Simulation summary

* triiron tetraoxide (Fe$_3$O$_4$) (space group Fd-3m, No. 227): PET-OMat-S (machine-learned potential) (remark: not the ground state) volume 11.4 Å³/atom; vs experiment: volume = 10.57 Å³/atom (diffraction)
* Al$_3$P$_2$As (space group P3m1, No. 156), +2.25% shear deformation between [1-100] and [11-20]: GW (G₀W₀@LDA) calculated smallest direct gap 2.885 eV
* Sc$_2$InGaS$_6$ (space group P-6m2, No. 187): DFT-PBEsol energy of formation -1.13 eV/atom
* Ca$_2$ScNbO$_6$ (space group P4/mmm, No. 123): DFT-PBE calculated band gap 1.47 eV